Computed values

We ran DFT-PBEsol on CaRuCoAs2 [I-4m2] and found that its resistivity times mean free path, ρλ (in the basal plane) is 18.67 10⁻¹⁶ Ω m², its resistivity times mean free path, ρλ (along c) is 11.80 10⁻¹⁶ Ω m², its Poisson's ratio (Hill average) is 0.274, its longitudinal speed of sound in a polycrystal is 4.085 km/s, its transverse speed of sound in a polycrystal is 2.280 km/s and its elastic Debye temperature is 294.6 K.
We ran DFT-PBEsol on CaLaAg2 [Fm-3m] and found that its volume is 25.3 Å³/atom.
When Sr2ZnNBi [P21/m] is calculated with DFT-PBEsol, the lowest optical phonon at the zone centre (negative if imaginary) is 46.67 cm⁻¹, the mean lattice thermal conductivity at 300 K is 1.710 W/(m K) and the mean lattice thermal conductivity at 300 K with a single isotope of each element is 1.717 W/(m K).
In experiments on unstrained Si (Fd-3m), the volume is 20.02 Å³/atom (300 K, diffraction). We ran DFT (r2SCAN) on hexagonal diamond Si [P63/mmc] (+2% biaxial strain in the (11-20) plane) and found that its volume is 20.8 Å³/atom.
When Nb3Co2Cu [P-3m1] is calculated with MACE-MPA-0 (machine-learned potential) (remark: without LO-TO splitting), the highest zone-center phonon is 246 cm-1.
When CaLa2VO6 [R-3] is calculated with PBEsol+DMFT, the largest lasting moment of a d shell in the paramagnet is 0.973 μB and the largest instantaneous moment of a d shell is 1.516 μB.
When V5Mo [P-3m1] (+2.4% biaxial strain in the (0001) plane) is calculated with DFT (LDA), the density of states within about 0.2 eV of the Fermi level is 1.379 states/eV per atom.
We ran vdW-DF-cx on As2SSe2 [R-3m] (-1.5% biaxial strain in the (0001) plane) (remark: without LO-TO splitting) and found that its highest zone-center phonon is 269 cm-1.
When BaMg2SbBi [P3m1] is calculated with DFT (r2SCAN), the electron effective mass is 0.33 m_e.
When Sr2LuFeO6 [Fm-3m] is calculated with hybrid DFT (HSE06) (remark: not the ground state; without LO-TO splitting), the highest zone-center phonon is 786 cm-1.
Experiment gives CuAlSe2 (I-42d) at ambient pressure a volume of 21.54 Å³/atom (diffraction). When copper aluminum diselenide (CuAlSe2) [Pm] (at 0.5 GPa) is calculated with rVV10, the volume is 21.6 Å³/atom.
We ran optB86b-vdW on HfPt2S6 [R-3] and found that its theoretical smallest direct gap is 1.325 eV.
We ran DFT (LDA) on LiSiNO [Pmmn] (on the lattice of LiTiNO) and found that its theoretical smallest direct gap is 2.915 eV.
We ran DFT (r2SCAN) on ordered Ga0.75Al0.25P0.5Sb0.5 [P3m1] (-2% uniaxial strain along [11-20]) and found that its volume is 24.3 Å³/atom.
We ran DFT-PBEsol on Ag2SiSe3 [Cmc21] and found that its transverse speed of sound in a polycrystal is 1.627 km/s and its elastic Debye temperature is 189.7 K.
We ran optB86b-vdW on ordered Hf0.5Zr0.5SnSe2Te2 [C2/m] (remark: doubtful: it includes the strain energy of another functional's geometry) and found that its formation energy is -0.61 eV/atom.